Computed values

Compound & Space group & Case & expt. & Theory & Remark & Result \\
\hline
trigonal MgCu2SiO4 & P-3m1, No. 164 & - & - & GGA-PBE & - & formation energy from the elements -1.33 eV atom⁻¹ \\
SnSiO4 & C2 & - & - & GGA-PBEsol & - & directionally averaged hole effective mass (harmonic mean) 1.964 m_0 \\
tetragonal ordered Hf0.5Zr0.5Ge0.5Si0.5O4 & I-4, No. 82 & +0.8% biaxial strain in the (001) plane & - & GGA-PBE & - & calculated bandgap 3.97 eV \\
MoTe2 & - & ultrathin sheet & - & r²SCAN & - & calculated lowest direct bandgap 1.281 eV \\
cubic perovskite PbSnO3 & Pm-3m & - & PbSnO3 (Fd-3m): volume = 15.39 Å³/atom (diffraction) & GGA-PBEsol & - & average volume per atom 13.6 A^3/atom \\
rhombohedral TiZn2GeO6 & R3, No. 146 & on the lattice of Zn2SnGeO6 & - & GGA-PBE & doubtful & directionally averaged hole effective mass (harmonic mean) 2.107 m_0 \\
monoclinic Ti3SiO8 & C2/m, No. 12 & -2% biaxial strain in the (001) plane & - & GW (G₀W₀@PBE) & - & calculated bandgap 3.02 eV \\
Ti2CS2 & I4/mmm & - & - & r2SCAN+D3(BJ) & - & ρ 3.270 g cm⁻³; average nearest-neighbor distance 2.229 Å; unit-cell edge length a 4.048 Å; mean distance d_avg of the 2 nearest atoms from the Ti site 2.024 Å \\
tetragonal ordered AlP0.8As0.2 & I-4, No. 82 & -2% biaxial strain in the (001) plane & - & GGA-PBEsol & - & unit-cell edge length a 8.540 Å; c lattice constant 5.623 Å; ρ 2.703 g cm⁻³; average nearest-neighbor distance 2.362 Å; shortest bond length from P to its first coordination sphere 2.353 Å; longest P–neighbour distance in the first coordination sphere 2.359 Å \\
WS2 & - & ultrathin sheet, +1.5% biaxial strain in its plane & - & revPBE & - & strain energy 6.927 meV atom⁻¹; mean in-plane 2D stress (positive = tensile) 2.376 N/m \\
1T-HfS2 & - & +1.5% biaxial strain in the (0001) plane & - & LDA & - & average volume per atom 21.1 A^3/atom \\
SrLaNi2S6 & Fm-3m & - & - & PET-OMat-S (machine-learned potential) & - & B_0 84 GPa \\